First-principles data

MoTaP2Cl2 (space group P-6m2) by r2SCAN+rVV10 -> DOS within ~0.2 eV of EF 0.626 states/eV per atom
Hf3TiB4 (space group Cmmm), at 12 GPa by DFT-PBE -> DOS within ~0.2 eV of EF 0.494 states/eV per atom
Sn2ZnCdO6 (space group R3) by GLLB-SC -> computed electronic band gap 3.2 eV
MgP2Mo2O10 (space group P1) by DFT-PBE -> formation enthalpy -2.1 eV atom⁻¹
NbTa2C3 (space group Immm), -2.4% uniaxial strain along [100] by MACE-MPA-0 (machine-learned potential) -> volume per atom 11 Å³ per atom
WZr5N6 (space group C2/m) by DFT-PBEsol -> formation enthalpy -1.6 eV atom⁻¹
hexagonal yttrium phosphate by TPSS -> computed electronic band gap 5.9 eV [experimental value: YPO4 (I41/amd): optical gap 8.55 eV (powder, 7 K, exciton peak in VUV luminescence excitation spectrum)]
Ru3Mo (space group P63/mmc) by LDA (VWN) -> DOS within ~0.2 eV of EF 0.934 states/eV per atom
Zn2MgO3 (space group P63mc), at 6 GPa by DFT-PBEsol -> hole effective mass (harmonic mean over directions) 0.678 m0
RuHfSr2O6 (space group I4/m) by PW91 (remark: doubtful: it includes the strain energy of another functional's geometry) -> formation enthalpy -2.8 eV atom⁻¹
Ru2AsSi (space group Fm-3m) by SevenNet-l3i5 (machine-learned potential) -> compression modulus 213 GPa
ZnMg5O6 (space group P-6m2) by DFT-r2SCAN -> volume per atom 11 Å³ per atom
CuTaO3 (space group R-3c) by DFT-PBEsol (remark: doubtful: it includes the strain energy of another functional's geometry) -> formation enthalpy -2.0 eV atom⁻¹
B3AlN2Sb2 (space group P3m1) by DFT-HSE06 -> computed electronic band gap 0.0 eV
Ga3Li (space group Pm-3m) by DFT-r2SCAN -> DOS within ~0.2 eV of EF 0.312 states/eV per atom
Mg8ZnCdO10 (space group R-3m) by MACE-MPA-0 (machine-learned potential) -> volume per atom 10 Å³ per atom
WSSe, nanosheet, +0.8% biaxial strain in its plane by DFT-PBEsol (remark: doubtful) -> valence band maximum below the vacuum level 5.8 eV
Sb2Si2O7 (space group Fd-3m) by DFT-r2SCAN -> formation enthalpy -2.0 eV atom⁻¹
GaInSc2O6 (space group R3), +1.5% uniaxial strain along [1-100] by DFT (LDA) (remark: doubtful) -> hole effective mass (harmonic mean over directions) 1.878 m0
Ta2LiNaO6 (space group R3), -2% biaxial strain in the (10-10) plane by SevenNet-l3i5 (machine-learned potential) -> total energy per atom referenced to zero strain 7.008 meV per atom, half-trace of the in-plane stress tensor (compression negative) -4.908 GPa
Al4GeO8 (space group C2/m) by DFT-PBE -> density ρ 3.860 g/cm³, mean distance to the closest neighbouring atom 1.813 Å, a 11.84 Å, length of lattice vector b 2.947 Å, length of lattice vector c 9.236 Å, conventional unit-cell parameter β 124.5 deg [experimental value: Al4GeO8 (phase not stated): density 3.63 g/cm³]
Mg2HfSiO6 (space group R3) by GW (G₀W₀@PBEsol) -> computed lowest direct bandgap 6.985 eV
ytterbium (space group Im-3m) by DFT-PBEsol -> DOS within ~0.2 eV of EF 2.122 states/eV per atom, Fermi velocity averaged over the Fermi surface 1.215 10⁵ m/s
cubic perovskite lead metastannate (space group Pm-3m) by DFT-PBE -> formation enthalpy -1.3 eV atom⁻¹
MoNbSe4 (space group P-6m2) by rev-vdW-DF2 -> a 3.376 Å, length of lattice vector c 12.89 Å, density ρ 6.588 g/cm³, mean distance to the closest neighbouring atom 2.573 Å, shortest bond length from Se to its first coordination sphere 2.554 Å, longest Se–neighbour distance in the first coordination sphere 2.592 Å
silver copper sulfide (space group Cmcm) by DFT-PBE -> computed lowest direct bandgap 0.276 eV [experimental value: AgCuS (room-temperature orthorhombic (beta), Cmc21): band gap 1.25 eV (powder, 300 K, diffuse reflectance)]
SrLa2TiO6 (space group R32) by SevenNet-l3i5 (machine-learned potential) (remark: without LO-TO splitting) -> highest optical phonon frequency at Γ 709 1/cm
GST124, nanosheet by DFT (LDA) (remark: doubtful) -> valence band maximum below the vacuum level 5.2 eV
Al2BiScO6 (space group R3), +2% biaxial strain in the (0001) plane by DFT-PBE -> hole effective mass (harmonic mean over directions) 1.706 m0, total energy per atom referenced to zero strain 10.33 meV per atom, half-trace of the in-plane stress tensor (compression negative) 7.824 GPa
HfSnO4 (space group Pmmm), on the lattice of HfTiO4 by DFT-PBEsol -> hole effective mass (harmonic mean over directions) 1.566 m0
ScLa (space group P4/mmm), -1% biaxial strain in the (001) plane by DFT-PBEsol -> DOS within ~0.2 eV of EF 1.080 states/eV per atom, Fermi velocity averaged over the Fermi surface 3.915 10⁵ m/s
NiAs-type MoN (space group P63/mmc), +1% uniaxial strain along [1-100] by DFT (LDA) -> average strain perpendicular to the loading direction -0.246 %